Computed values

crystal, symmetry, system, functional, volume [Å³ per atom], expt.
ZnS, #186, +3% (0001) biaxial strain, DFT-PBEsol, 20, "unstrained ZnS (8-layer polytype, P63mc): volume 19.71 Å³/atom (diffraction)"
Sr₂SnZrO₆, #123, -, rigid-ion Morse (force field), 14, -
ordered AlTe₀.₅Se₀.₅, #123, -, DFT-PBEsol, 20, -
C15 CaPd₂, #227, external pressure of 8 GPa, MACE-MPA-0 (machine-learned potential), 18, -
V2TaNbO8, C2/m, +1.5% biaxial strain in the (100) plane, DFT (LDA), 11, -
ordered TiSi₀.₆₂₅Ge₀.₃₇₅, #6, uniaxial [010] strain of +2%, DFT-PBEsol, 15, -
Au, Fm-3m, -, DFT-PBEsol, 17, volume 16.96 Å³/atom (diffraction)
SnBr₂, #136, -, PET-OMAD-S (machine-learned potential), 35, -
TaCoAl10, R-3, -0.8% biaxial strain in the (0001) plane, PET-MAD-S 1.6 (machine-learned potential), 15, -
FeCo, #74, -, DFT-PBE, 11, FeCo (Pm-3m): volume 11.66 Å³/atom (diffraction)
tiemannite (HgSe), -, -, MS2, 29, volume 27.98 Å³/atom (diffraction)
Fe₂Ni₃, #166, -0.75% (0001) biaxial strain, EAM (force field), 11, -